Within DFT-HSE06, SnSr2F8 (space group #12) is found to have a calculated minimum direct energy gap of 6.930 eV. AuKTe (space group #216) was studied in DFT-HSE06, where its volume per atom equals 29.7 A^3/atom. As measured, AuKTe (P63/mmc) has a volume of 30.36 Å³/atom (diffraction). L12 Ni3Mn was studied in DFT-PBEsol, where its lowest Γ-point phonon frequency excluding acoustic modes (imaginary reported as negative) equals 223.5 cm⁻¹. Cd4S2SeTe (space group #115) was studied in Stillinger-Weber (force field), where its volume per atom equals 27.6 A^3/atom. PtNiF6 (space group #148) was studied in DFT-HSE06, where its calculated band gap equals 4.43 eV. AgCuLa2Cd2P4 (space group #8) was studied in HSE12, where its volume per atom equals 22.0 A^3/atom. Within DFT-PBEsol, Pb3SiGe4 (space group #160) (remark: without LO-TO splitting) is found to have an ω_max(Γ) of 403 cm⁻¹. Within DFT-PBEsol, TiCsO6Br (space group #149) is found to have an elastic tensor component C13 of 18.12 GPa, an elastic tensor component C33 of 60.02 GPa, an elastic tensor component C44 of 12.91 GPa, a Poisson's ratio νH in the Hill approximation of 0.325, a longitudinal sound velocity vl (polycrystalline) of 4.588 km/s and a vt (polycrystal) of 2.335 km/s. Al3InN4 (space group #156) was studied in GW (G0W0 from r2SCAN), where its calculated minimum direct energy gap equals 2.854 eV. chalcopyrite GaCuTe2 (space group #122) (uniaxial strain ε = +0.75% along [001]) was studied in DFT-r2SCAN, where its total energy per atom referenced to zero strain equals 0.240 meV atom⁻¹ and its uniaxial stress (tension positive) equals 0.376 GPa. Ba2La2S3OCl2 (space group #6) was studied in DFT-PBEsol, where its conduction-band effective mass equals 0.62 m0. Within PET-OMAD-S+D3(BJ) (machine-learned potential), Zn2STe (space group P-4m2) (+1.6% uniaxial strain along [001]) is found to have a total energy per atom referenced to zero strain of 1.058 meV atom⁻¹ and a uniaxial stress (tension positive) of 0.890 GPa.